First-principles data

AgCu3 in Cmmm was studied in PET-OMat-S (machine-learned potential) (remark: without LO-TO splitting), where its highest zone-center phonon equals 237 cm-1.

CuScBaS3 in Cmcm was studied in AM05, where its computed smallest direct gap equals 0.995 eV. As measured, it has an optical gap of 2.06 eV (at an unstated temperature, by diffuse reflectance, on a powder).

Within PBEsol, SnTa4C2As in P-6m2 (remark: without LO-TO splitting) is found to have a highest zone-center phonon of 661 cm-1.

beta′-MoO3 in P21/c (-1% biaxial strain in the (001) plane) was studied in r2SCAN (remark: without LO-TO splitting), where its highest zone-center phonon equals 1029 cm-1. Measurements on unstrained MoO3 (Pnma) find a highest zone-centre phonon of 996 cm⁻¹ (298 K, b_u Mo-O stretch, infrared).

Within HSE06+D3, AsF3 in Cmcm is found to have a volume of 14 Å³/atom.

Within PBEsol, SnCdCa in P63mc (remark: without LO-TO splitting) is found to have a highest zone-center phonon of 201 cm-1.

Sn4Co2Fe in I4/mmm was studied in MACE-MPA-0 (machine-learned potential), where its shear modulus (Hill average) equals 25.06 GPa, its Young's modulus (Hill average) equals 67.69 GPa, its elastic constant C11 equals 121.5 GPa, its elastic constant C12 equals 48.12 GPa, its elastic constant C13 equals 53.56 GPa and its elastic constant C33 equals 126.9 GPa.

Within r2SCAN, Al3NiMn2 in P4/mmm is found to have a density of states within about 0.2 eV of the Fermi level of 0.438 states/eV per atom, a spin polarisation near the Fermi level of -12.50 % and a largest spin moment on one atom of 2.892 μB.

Within HSE06, IrAgS2 in R-3m is found to have a density of 7.683 g/cm³ and a lattice constant a of 3.586 Å.

Within r2SCAN, BaAgOH in P4/nmm is found to have a density of 6.767 g/cm³, a mean distance to the nearest neighbour of 2.270 Å, a lattice constant a of 3.918 Å, a lattice constant c of 8.382 Å and a mean distance from the Ag site to its 5 nearest neighbours of 2.111 Å.

Sn2ZnBeAs4 in I-42m was studied in r2SCAN, where its volume equals 24 Å³/atom.

Within PBEsol, ThLi2Cs2O4 in C2/m (remark: without LO-TO splitting) is found to have a highest zone-center phonon of 553 cm-1.